We ran LDA+U on SnGeTi2O8 [P3] and found that its harmonic average of the effective mass of holes over crystal directions is 2.815 m_e.
Experiment gives the (0001) surface of Mg (P63/mmc) a work function of 3.84 eV (hcp, (0001) face). We ran PBEsol on the (0001) face of hcp Mg [P6_3/mmc] (t_film = 10.3 Å) and found that its vacuum work function is 3.8 eV.
We ran PBEsol on the (110) face of potassium manganese iron arsenide (KMnFeAs2) [Cmme] (t_film = 4.9 Å) and found that its magnetization M is 0.9 Bohr magnetons per atom.
We ran PBE on a neutral N vacancy (site 4 of 4) in BAl5N6 [R3] (48-atom cell) and found that its total spin magnetic moment of the cell is 0.999 μ_B and its largest local magnetic moment (spin contribution) is 0.092 μ_B.
When the (11-20) face of CuPt-ordered GaAs0.5Sb0.5 (t_film = 6.3 Å) is calculated with PBEsol, the vacuum work function is 4.8 eV.
When the (110) face of ordered Ti0.5Zr0.5N [P4/mmm] (t_film = 4.4 Å) is calculated with r2SCAN+SOC, the vacuum work function is 2.5 eV.
We ran rev-vdW-DF2 on a 2D sheet of HfZrSe2Te2 [P2/m] (1 layer thick) (remark: doubtful) and found that its density of electronic states g(E) within roughly 0.2 eV on either side of the Fermi level is 0.171 states/eV per atom.
We ran EAM (force field) on the (10-10) face of intermetallic AgAl [P-3m1] (t_film = 5.1 Å) and found that its surface energy is 1.0 J/m^2.
We ran HSE06+D3(BJ)-ATM on the (11-20) face of CdHgSTe [R3m] (t_film = 6.7 Å) and found that its calculated band gap is 1.7 eV.
In experiments on Fe3Pt (Pm-3m), the saturation moment per atom is 2.15 μB. We ran LDA on L12 Fe3Pt [Pm-3m] and found that its magnetization M is 1.9 Bohr magnetons per atom.
We ran r2SCAN on the (110) face of nickel copper silicide (NiCuSi) [F-43m] (t_film = 9.5 Å) and found that its vacuum work function is 4.7 eV.
When hafnium tantalum tungsten nitride (Hf3TaW2N6) [P-6] is calculated with PBE, the formation energy from the elements is -1.1 eV atom⁻¹.
When Bi substituting for Se (site 3 of 4) in TaNbW2Se8 [Pmm2] (1 in 16) is calculated with PBE (remark: doubtful: it includes the strain energy of another functional's geometry), the substitution energy is 1.9 eV.
When a C_Si center (site 2 of 2) in R8 Si [R-3] (6.25% C-doped, under -1% (0001) epitaxial strain) is calculated with GFN1-xTB (tight binding) (remark: doubtful: it relaxed to a cell whose proportions differ from the given one's by over 8%), the calculated energy gap between occupied and unoccupied states is 0.000 eV.
When a La_Y center in YB2C2 [P4/mbm] (1 out of 8) is calculated with LDA+SOC, the substitution energy is 0.5 eV.
When a Mg_Ag center in intermetallic AgAl6 [C2/m] (1 out of 4) is calculated with PBE (remark: doubtful), the density of electronic states g(E) within roughly 0.4 eV on either side of the Fermi level is 0.373 states/eV per atom.
We ran PBEsol on vanadium at the W position (6-fold site) in cadmium zinc tungsten oxide (CdZnW2O8) [P2] (1 out of 4) (remark: doubtful: the moment doesn't fit the electron count, so bands are partly filled on this k-mesh) and found that its calculated widest band gap in the vicinity of the Fermi level is 2.418 eV and its calculated energy gap between occupied and unoccupied states is 0.000 eV.
When ordered Sc0.75In0.25N [P2/c] is calculated with r2SCAN, the lattice constant a is 5.561 Å, the length of lattice vector b is 6.438 Å, the c is 5.581 Å, the crystal density is 5.389 g/cc, the mean NN distance is 2.232 Å and the angle between the a and c axes of the conventional cell is 109.5 degrees.
When In4GaP2As3 [Imm2] is calculated with PET-MAD-S 1.6 (machine-learned potential), the formation energy from the elements is -0.4 eV atom⁻¹.
We ran PBE+D3(BJ) on a 2D sheet of NiClI [R3m] (1 layer thick) (remark: doubtful) and found that its CBM depth below vacuum is 4.7 eV.
We ran PBEsol on a Vac_V× center in C15 Laves phase TaV2 (supercell of 24 atoms, under vanadium-rich conditions) and found that its E_f is 2.7 eV.
We ran PBEsol on a Cd_Ag center in lanthanum silver copper silicide (La2AgCuSi2) [P-6m2] (1 out of 4) and found that its substitution energy is 0.2 eV.
In the lab, YTaO4 (P2/c) shows an optical gap of 5.1 eV (at an unstated temperature, from absorption and luminescence, on a powder). When M'-type YTaO4 is calculated with HSEsol, the calculated widest band gap in the vicinity of the Fermi level is 5.545 eV and the calculated energy gap between occupied and unoccupied states is 5.545 eV.
When cubic perovskite KCdF3 is calculated with HSEsol, the calculated band gap is 4.9 eV.
We ran LDA on a Nb_Se× center (site 2 of 4) in niobium tungsten selenide (NbW3Se8) [Pmm2] (24 atoms/cell) and found that its density of electronic states g(E) within roughly 0.4 eV on either side of the Fermi level is 0.204 states/eV per atom.
When Pb substituting for Li (site 1 of 2) in Li2NbBiO6 [R3] (1 in 14) is calculated with PBEsol, the substitution energy is 1.2 eV.
When potassium manganese oxide (K6MnO4) [P6_3mc] is calculated with PBEsol, the lattice constant a is 8.488 Å and the c is 6.530 Å.
When GaNbO4 [C2/m] is calculated with HSE06@PBE, the calculated band gap is 5.6 eV.
When the (11-20) face of In3Ga2P4As [R3m] (t_film = 4.1 Å) is calculated with PBEsol, the calculated minimum direct band gap is 1.999 eV.
We ran PBE on the (11-20) face of ordered In0.5Al0.5N [P3m1] (t_film = 10.0 Å) and found that its CBM depth below vacuum is 4.3 eV.
We ran PBEsol on the (11-20) face of In2GaN2As [P3m1] (t_film = 5.4 Å) and found that its valence band maximum below the vacuum level is 4.8 eV.
We ran PBEsol on a neutral Br interstitial in Li4Cl3Br [C2/m] (under +3% of biaxial strain in the (001) plane ({311} on the underlying cubic axes), 32-atom cell) and found that its total spin magnetic moment of the cell is 1 μ_B and its largest local magnetic moment (spin contribution) is 0.323 μ_B.